Simulation summary

Calculations on La₄SnSe₃ [No. 139] with AM05 yield a calculated band gap Eg of 0.0 eV.

Calculations on Ce2PdIn8 [P4/mmm] with GGA-PBEsol yield a calculated band gap Eg of 0.0 eV. Experiment gives it a band gap of 0 eV (a metal, no gap).

With r2SCAN0, we obtain for Rb₂SiH₆ [No. 225] (-3% (111) biaxial strain) a calculated band gap Eg of 4.2 eV.

With GFN1-xTB (tight binding), we obtain for NbMo2S3Se3 [P3m1] (-1% uniaxial strain along [1-100]) (remark: doubtful: it relaxed to a cell whose proportions differ from the given one's by over 8%) a calculated band gap Eg of 0.0 eV.

Calculations on anatase TiO2 [I41/amd] (-3% biaxial strain in the (001) plane) with PBE0 yield a calculated band gap Eg of 4.8 eV. When unstrained TiO2 (anatase, I41/amd) is measured, the band gap is 3.15 eV.

Calculations on Tl₂LiMnH₆ [No. 164] (at 2 GPa) with r²SCAN yield a calculated band gap Eg of 0.2 eV.

With GAM, we obtain for Sr₂MgPb₃ [No. 8] a calculated band gap Eg of 0.0 eV.

With rev-vdW-DF2, we obtain for C₂N₂Te₃ [No. 62] (+2.4% (100) biaxial strain) a calculated band gap Eg of 1.5 eV.

Calculations on TiIrCuAl₅ [No. 156] (+2% (0001) biaxial strain) with LDA yield a calculated band gap Eg of 0.0 eV.

Calculations on Ag₂CdSiSe₂Te₂ [No. 6] with sX-LDA yield a calculated band gap Eg of 0.8 eV.

With LAK, we obtain for TiPtSi₂ [No. 47] (-1% uniaxial strain parallel to [010]) a calculated band gap Eg of 0.0 eV.

With LDA, we obtain for C₂₀H₈N₂S₄ [No. 14] (at 1 GPa) a calculated band gap Eg of 1.9 eV.

Calculations on TaMoRuNi₅ [No. 25] with GGA-PBEsol yield a calculated band gap Eg of 0.0 eV.

With HSE06, we obtain for BaIrPtO₆ [No. 149] ((0001) in-plane biaxial strain of +1%, no out-of-plane cell relaxation) a calculated band gap Eg of 1.1 eV.

With GGA-PBEsol, we obtain for wurtzite BP (+2.25% shear, axes [11̄00] and [112̄0]) a calculated band gap Eg of 0.7 eV. In experiments on unstrained BP (F-43m), the band gap is 2.0 eV (300 K).

With v2-sregTM, we obtain for CrCo₃S₄ [No. 215] (-1% (001) biaxial strain) a calculated band gap Eg of 0.0 eV.

Calculations on Co3Ni3Pd2 [Pmmm] with HSE12s yield a calculated band gap Eg of 0.0 eV.

With HSE06+D3, we obtain for Cd₂Al₂Se₃Te₂ [No. 164] (-1.5% (0001) biaxial strain) a calculated band gap Eg of 1.7 eV.

With revM11, we obtain for MgCd2Hg2Se5 [I-4m2] (+0.8% biaxial strain in the (001) plane) (remark: doubtful: the k-mesh, or the interpolation on it, may be too coarse) a calculated band gap Eg of 6.1 eV.

With HSE06, we obtain for IrRu [P-3m1] a calculated band gap Eg of 0.0 eV.

Calculations on Sn2Si4C5Ge [Pmm2] (at 10 GPa) with HISS yield a calculated band gap Eg of 0.0 eV.

With rSCAN, we obtain for zincite (ZnO) (-2.4% (101̄0) biaxial strain) a calculated band gap Eg of 1.2 eV. Experiment gives unstrained ZnO (adamantine, P63mc) a band gap of 3.3 eV (300 K).

Calculations on AgZnIn2 [R-3m] with HSE06 yield a calculated band gap Eg of 0.0 eV.

Calculations on HfNbPtS₆ [No. 156] (uniaxially strained by +2% along [112̄0], zero transverse strain) with SCAN+rVV10 yield a calculated band gap Eg of 0.0 eV.

With PBEsol+DMFT, we obtain for TaNbS2Te2 [P3m1] a calculated band gap Eg of 0.0 eV.

Calculations on La [No. 139] with GGA-PBEsol yield a calculated band gap Eg of 0.0 eV. In the lab, La (phase not stated) shows a band gap of 0 eV (a metal, no gap).

With HSE06, we obtain for BAlAs₂ [No. 156] a calculated band gap Eg of 0.7 eV.

Calculations on ordered In₀.₈Al₀.₂As₀.₄Sb₀.₆ [No. 44] with HSE06 yield a calculated band gap Eg of 0.5 eV.

Calculations on VGe₂ [No. 62] with PBEsol+DMFT yield a calculated band gap Eg of 0.0 eV.

With HSE06, we obtain for ordered RbMg₀.₅Cd₀.₅F₃ [No. 225] (-1% (001) biaxial strain) a calculated band gap Eg of 7.3 eV.

Calculations on MgGeSbAs [No. 1] with GGA-PBEsol yield a calculated band gap Eg of 0.0 eV.

Calculations on ordered Sc₂Si₀.₅Ge₀.₅S [No. 10] with optB88-vdW yield a calculated band gap Eg of 0.0 eV.